{"formula": "MgBr2", "sg": "P63/mmc", "xc": "PET-OMat-S (machine-learned potential)", "shear modulus (Hill average) [GPa]": 8.88, "Young's modulus (Hill average) [GPa]": 24.11}
{"formula": "rhombohedral Bi2AlFeO6", "sg": "R3", "case": "+3% uniaxial strain along [0001]", "xc": "MACE-MPA-0 (machine-learned potential)", "remark": "not the ground state", "energy relative to the unstrained cell [meV/atom]": 5.197, "uniaxial stress, positive in tension [GPa]": 4.367}
{"formula": "rhombohedral ordered Sc0.5In0.5N", "sg": "R3m", "xc": "DFT (PBE)", "volume [Å³ per atom]": 15}
{"formula": "rhombohedral Hf4WC5", "sg": "R-3m", "xc": "DFT (PBEsol)", "formation energy [eV per atom]": -0.8}
{"formula": "h-MgO", "xc": "MACE-MPA-0 (machine-learned potential)", "volume [Å³ per atom]": 11, "experimental value": "MgO (Fm-3m): volume 9.33 Å³/atom (298 K, diffraction)"}
{"formula": "ReSeTe", "case": "sheet", "xc": "DFT (PBE)", "remark": "doubtful", "work function [eV]": 4.1}
{"formula": "CrGeTe3", "case": "sheet", "xc": "r2SCAN meta-GGA", "ionization potential [eV]": 5.1}
{"formula": "HfTi3O8", "sg": "Cmmm", "case": "-0.75% biaxial strain in the (010) plane", "xc": "CHGNet 0.3.0 (machine-learned potential)", "volume [Å³ per atom]": 11}
{"formula": "Cu3Au-type TiPt3", "xc": "DFT (PBE)", "volume [Å³ per atom]": 15, "experimental value": "volume 14.80 Å³/atom (diffraction)"}
{"formula": "cubic NiInSn", "sg": "F-43m", "xc": "DFT (PBEsol)", "formation energy [eV per atom]": -0.2}
{"formula": "orthorhombic Sn2PbSi", "sg": "Pmm2", "xc": "PET-OMat-S (machine-learned potential)", "formation energy [eV per atom]": 0.2}
{"formula": "SnSTe", "sg": "P3m1", "case": "at 4 GPa", "xc": "PBE+D3(BJ)", "density of states within about 0.4 eV of the Fermi level [states/eV per atom]": 0.401}
{"formula": "trigonal ordered Mg0.5Zn0.5O", "sg": "P3m1", "xc": "GW (G₀W₀@PBE)", "calculated band gap [eV]": 3.5, "experimental value": "Mg0.5Zn0.5O (alloy, P63mc): band gap 4.5 eV (film)"}
{"formula": "hexagonal CaCdAsCl", "sg": "P-6m2", "xc": "DFT (PBEsol)", "volume [Å³ per atom]": 28}
{"formula": "rhombohedral ordered Cd0.2Hg0.2Zn0.6S", "sg": "R3m", "case": "-1.6% biaxial strain in the (0001) plane", "xc": "r2SCAN meta-GGA", "lattice constant a [Å]": 3.869, "lattice constant c [Å]": 49.62, "density [g/cm³]": 5.183, "mean distance to the nearest neighbour [Å]": 2.377, "shortest distance from Cd to its first shell of neighbours [Å]": 2.490, "longest distance from Cd to its first shell of neighbours [Å]": 2.506}
{"formula": "Ga6AsSb5", "sg": "Cm", "case": "+1.5% shear strain between [001] and [010]", "xc": "DFT (PBE)", "energy relative to the unstrained cell [meV/atom]": 0.406, "shear stress [GPa]": 0.312}
{"formula": "SnSi7C8", "sg": "Pm", "case": "+6.75% shear strain between [010] and [001]", "xc": "DFT (PBE)", "remark": "without LO-TO splitting", "highest zone-center phonon frequency [cm⁻¹]": 896}
{"formula": "trigonal AgAlTe2", "sg": "P-3m1", "xc": "PET-OMat-S (machine-learned potential)", "lowest optical phonon at the zone centre (negative if imaginary) [cm⁻¹]": 48.84}
{"formula": "InGaSSe", "sg": "P3m1", "case": "+3% biaxial strain in the (0001) plane", "xc": "PBE+D3(BJ)", "energy relative to the unstrained cell [meV/atom]": 12.38, "mean in-plane stress, positive in tension [GPa]": 2.598}
{"formula": "orthorhombic CsCdI2Br", "sg": "Pmmm", "xc": "MACE-MPA-0 (machine-learned potential)", "volume [Å³ per atom]": 41}
{"formula": "NaCaI3", "sg": "Pnma", "xc": "DFT (PBEsol)", "volume [Å³ per atom]": 38}
{"formula": "tetragonal BaTiO2Te", "sg": "I4mm", "xc": "DFT (PBE)", "density of states within about 0.2 eV of the Fermi level [states/eV per atom]": 0.300}
{"formula": "rhombohedral TaHfSi2", "sg": "R-3m", "xc": "MACE-MPA-0 (machine-learned potential)", "shear modulus (Hill average) [GPa]": 67.63, "Young's modulus (Hill average) [GPa]": 171.5, "elastic constant C11 [GPa]": 206.0, "elastic constant C12 [GPa]": 56.83, "elastic constant C13 [GPa]": 100.5, "elastic constant C33 [GPa]": 184.1}
{"formula": "trigonal ordered Sn0.5Si0.5P", "sg": "P3m1", "xc": "DFT (PBE)", "hole mass (harmonic mean over directions) [m_e]": 0.409, "elastic constant C11 [GPa]": 99.17, "elastic constant C12 [GPa]": 24.60, "elastic constant C13 [GPa]": 0.67, "elastic constant C33 [GPa]": 4.52}